DFT results

Ti7WC8 (#194) by r2SCAN meta-GGA => average volume per atom 10.1 A^3/atom
NaSr2Nb3Ru8Sn5 (P4/mmm) by r2SCAN+rVV10 => average volume per atom 20.5 A^3/atom
Ga2ZrSe4 (#156) by HSE06 hybrid DFT => average volume per atom 28.2 A^3/atom
strontium chromate(VI) (SrCrO4) (#230) by r2SCAN+rVV10 => average volume per atom 14.9 A^3/atom; vs observed: SrCrO4 (P21/c): volume 14.26 Å³/atom (diffraction)
Hf3C2N (#164) by r2SCAN meta-GGA => average volume per atom 12.2 A^3/atom
Zn15Hf16SnO48 (R3) by HSE06 hybrid DFT => average volume per atom 11.8 A^3/atom
Mo2ZnB2 (#127) by r2SCAN meta-GGA => average volume per atom 10.9 A^3/atom
ScZr5N8 (#12) by r2SCAN meta-GGA => average volume per atom 13.5 A^3/atom
V2Mo2O11 (#1) by r2SCAN+rVV10 => average volume per atom 12.8 A^3/atom
La2SiC (I-42d) by r2SCAN meta-GGA => average volume per atom 23.8 A^3/atom
TlZr4Te5 (#156) by r2SCAN+rVV10 => average volume per atom 26.1 A^3/atom
Mg3CdS4 (#221) by r2SCAN meta-GGA => average volume per atom 18.4 A^3/atom
beta-lanthanum metal by r2SCAN meta-GGA => average volume per atom 36.9 A^3/atom; vs observed: volume 37.30 Å³/atom (diffraction)
Sc3Zr4Hg4B12 (P-3m1) by r2SCAN meta-GGA => average volume per atom 12.8 A^3/atom
Zn2ScTe4 (C2/m) by r2SCAN+rVV10 => average volume per atom 29.2 A^3/atom
LaPd2Pb (#225) by r2SCAN meta-GGA => average volume per atom 22.0 A^3/atom